First-principles data

[DFT-PBEsol] ZrHfO₄ (space group P2₁/m, monoclinic): unit cell dimension a = 5.161 angstrom, lattice constant b = 3.575 angstrom, unit-cell parameter c = 7.149 angstrom, density ρ = 8.403 g cm⁻³, ⟨dNN⟩ = 2.069 angstrom, β (conventional cell) = 90.00 degrees
[DFT-PBEsol] GeSi₂O₆ (space group C222, orthorhombic), -0.75% axial strain in the [001] direction: unit cell dimension a = 5.157 angstrom, lattice constant b = 9.079 angstrom, unit-cell parameter c = 5.624 angstrom, density ρ = 2.835 g cm⁻³, ⟨dNN⟩ = 1.630 angstrom, shortest Si–neighbor distance in the first coordination shell = 1.614 angstrom
[DFT-r2SCAN] Mo₂WTa₃ (space group Amm2, orthorhombic), -2.25% axial strain in the [010] direction: unit cell dimension a = 3.221 angstrom, lattice constant b = 4.534 angstrom, unit-cell parameter c = 13.66 angstrom, density ρ = 15.30 g cm⁻³, ⟨dNN⟩ = 2.752 angstrom, shortest W–neighbor distance in the first coordination shell = 2.723 angstrom
[DFT-r2SCAN] orthorhombic Ti₂La₂O₇ (space group Cmc2₁, orthorhombic), +3% isotropic strain within the (001) plane: unit cell dimension a = 4.031 angstrom, lattice constant b = 26.37 angstrom, unit-cell parameter c = 5.425 angstrom, density ρ = 5.593 g cm⁻³, ⟨dNN⟩ = 2.002 angstrom, shortest Ti–neighbor distance in the first coordination shell = 1.805 angstrom [observed: unstrained Ti2La2O7 (monoclinic layered perovskite, P21): density = 5.78 g/cm³ (theoretical density from unit cell)]
[DFT-PBEsol] WMoO6 (space group Cmcm): unit cell dimension a = 7.510 angstrom, lattice constant b = 7.945 angstrom, unit-cell parameter c = 7.468 angstrom, density ρ = 5.602 g cm⁻³, ⟨dNN⟩ = 1.803 angstrom, longest center-to-vertex distance in the Mo coordination polyhedron = 1.899 angstrom
[PBE+D3(BJ)] ZnHgI4 (space group P-4m2), +2.4% biaxial strain in the (001) plane: unit cell dimension a = 4.360 angstrom, unit-cell parameter c = 12.12 angstrom, density ρ = 5.576 g cm⁻³, ⟨dNN⟩ = 2.748 angstrom, shortest Zn–neighbor distance in the first coordination shell = 2.664 angstrom, longest center-to-vertex distance in the Zn coordination polyhedron = 2.664 angstrom
[DFT-PBE] NbTaO₅ (space group Cmcm, orthorhombic): unit cell dimension a = 7.445 angstrom, lattice constant b = 9.613 angstrom, unit-cell parameter c = 7.458 angstrom, density ρ = 4.403 g cm⁻³, ⟨dNN⟩ = 1.913 angstrom
[DFT-r2SCAN] Ni3GeSi2 (space group Pm), -1% uniaxial strain along [001]: unit cell dimension a = 5.694 angstrom, lattice constant b = 3.167 angstrom, unit-cell parameter c = 7.908 angstrom, density ρ = 7.104 g cm⁻³, ⟨dNN⟩ = 2.327 angstrom, shortest Ni–neighbor distance in the first coordination shell = 2.295 angstrom
[DFT-PBE] fcc Ir (space group Fm-3m, cubic): unit cell dimension a = 3.872 angstrom, density ρ = 21.99 g cm⁻³, ⟨dNN⟩ = 2.738 angstrom, shortest Ir–X distance (X any atom) = 2.738 angstrom [observed: a = 3.83 Å, density = 22.5 g/cm³ (cubic)]
[DFT-PBEsol] Fe3Co6InAl2 (space group Immm): unit cell dimension a = 4.028 angstrom, lattice constant b = 5.747 angstrom, unit-cell parameter c = 12.09 angstrom, density ρ = 8.184 g cm⁻³, ⟨dNN⟩ = 2.420 angstrom, shortest In–neighbor distance in the first coordination shell = 2.531 angstrom
[DFT-PBEsol] FeB₄ (space group Pnnm, orthorhombic), -3% isotropic strain within the (010) plane: unit cell dimension a = 4.334 angstrom, lattice constant b = 5.342 angstrom, unit-cell parameter c = 2.902 angstrom, density ρ = 4.897 g cm⁻³, ⟨dNN⟩ = 1.759 angstrom, shortest B–neighbor distance in the first coordination shell = 1.705 angstrom [observed: FeB4 (orthorhombic Pnnm): a = 4.579, b = 5.298, c = 2.999 Å (single crystal X-ray diffraction, on the paper's own axes)]
[DFT-r2SCAN] H2Mg2SiO5 (space group Imm2): unit cell dimension a = 8.469 angstrom, lattice constant b = 10.73 angstrom, unit-cell parameter c = 5.065 angstrom, density ρ = 2.291 g cm⁻³, ⟨dNN⟩ = 1.460 angstrom, shortest Si–neighbor distance in the first coordination shell = 1.620 angstrom
[DFT-PBEsol] FeBi₂ScO₆ (space group R3, rhombohedral), +2% isotropic strain within the (0001) plane (remark: not the ground state): unit cell dimension a = 5.754 angstrom, unit-cell parameter c = 13.86 angstrom, density ρ = 7.709 g cm⁻³, ⟨dNN⟩ = 2.066 angstrom, shortest Fe–neighbor distance in the first coordination shell = 1.967 angstrom, longest center-to-vertex distance in the Fe coordination polyhedron = 2.171 angstrom
[DFT-PBEsol] AuIn2Sn2 (space group Aea2), +4.5% biaxial strain in the (001) plane: unit cell dimension a = 6.559 angstrom, lattice constant b = 6.838 angstrom, unit-cell parameter c = 10.93 angstrom, density ρ = 8.999 g cm⁻³, ⟨dNN⟩ = 2.836 angstrom, shortest In–neighbor distance in the first coordination shell = 2.845 angstrom
[DFT-r2SCAN] Al4HfTiO10 (space group Amm2), -2.4% biaxial strain in the (001) plane: unit cell dimension a = 9.674 angstrom, lattice constant b = 3.523 angstrom, unit-cell parameter c = 9.607 angstrom, density ρ = 5.014 g cm⁻³, ⟨dNN⟩ = 1.850 angstrom, shortest O–neighbor distance in the first coordination shell = 1.802 angstrom
[DFT-PBEsol] BiFeZr₂Te₂ (space group P-4m2, tetragonal), +1.5% isotropic strain within the (001) plane: unit cell dimension a = 3.998 angstrom, unit-cell parameter c = 8.460 angstrom, density ρ = 8.629 g cm⁻³, ⟨dNN⟩ = 2.928 angstrom, shortest Te–neighbor distance in the first coordination shell = 2.982 angstrom, longest center-to-vertex distance in the Te coordination polyhedron = 3.100 angstrom
[rev-vdW-DF2] MoSeTe (space group Pm, monoclinic), +0.5% axial strain in the [001] direction: unit cell dimension a = 5.908 angstrom, lattice constant b = 3.416 angstrom, unit-cell parameter c = 13.72 angstrom, density ρ = 7.256 g cm⁻³, ⟨dNN⟩ = 2.606 angstrom, shortest Se–neighbor distance in the first coordination shell = 2.538 angstrom
[DFT (LDA)] TiTaCa₂O₆ (space group P4/mmm, tetragonal), P = 2.5 GPa: unit cell dimension a = 5.472 angstrom, unit-cell parameter c = 3.887 angstrom, density ρ = 5.777 g cm⁻³, ⟨dNN⟩ = 2.091 angstrom, mean distance d_avg of the 6 nearest atoms from the Ti site = 1.928 angstrom
[DFT-PBEsol] PdPt₃Si₄ (space group Pm, monoclinic), +2.4% isotropic strain within the (100) plane: unit cell dimension a = 5.457 angstrom, lattice constant b = 3.653 angstrom, unit-cell parameter c = 6.099 angstrom, density ρ = 10.98 g cm⁻³, ⟨dNN⟩ = 2.424 angstrom, shortest Pd–neighbor distance in the first coordination shell = 2.421 angstrom
[DFT-PBEsol] Ba2YNbO6 (space group Fm-3m), +2% biaxial strain in the (111) plane: unit cell dimension a = 8.473 angstrom, density ρ = 6.037 g cm⁻³, ⟨dNN⟩ = 2.206 angstrom, shortest Ba–neighbor distance in the first coordination shell = 2.915 angstrom, longest center-to-vertex distance in the Ba coordination polyhedron = 3.034 angstrom, strain component in the direction normal to (111) = -1.650 % [observed: unstrained Ba2YNbO6 (Fm-3m): a = 8.441 Å (X-ray powder diffraction); unstrained Ba2YNbO6 (Fm-3m): density = 6.11 g/cm³]
[DFT-PBEsol] ZnSnO₂ (space group R-3m, rhombohedral), P = 12 GPa: unit cell dimension a = 3.106 angstrom, unit-cell parameter c = 16.66 angstrom, density ρ = 7.732 g cm⁻³, ⟨dNN⟩ = 2.192 angstrom, shortest Sn–X distance (X any atom) = 2.454 angstrom
[DFT-PBEsol] hexagonal InN: unit cell dimension a = 3.537 angstrom, unit-cell parameter c = 5.714 angstrom, density ρ = 6.911 g cm⁻³, ⟨dNN⟩ = 2.156 angstrom, shortest N–neighbor distance in the first coordination shell = 2.156 angstrom, longest center-to-vertex distance in the N coordination polyhedron = 2.165 angstrom [observed: a = 3.545, c = 5.703 Å (wurtzite, 298 K), density = 6810 kg/m³ (wurtzite, 300 K)]
[PBE+U] MnV₃P₄O₁₆ (space group Pm, monoclinic): unit cell dimension a = 4.972 angstrom, lattice constant b = 5.916 angstrom, unit-cell parameter c = 10.09 angstrom, β (conventional cell) = 90.00 degrees
[DFT-PBEsol] Ti₂ZrHfS₈ (space group Pm, monoclinic), -3.6% isotropic strain within the (001) plane: unit cell dimension a = 6.166 angstrom, lattice constant b = 3.518 angstrom, unit-cell parameter c = 10.18 angstrom, density ρ = 4.885 g cm⁻³, ⟨dNN⟩ = 2.438 angstrom, shortest S–neighbor distance in the first coordination shell = 2.373 angstrom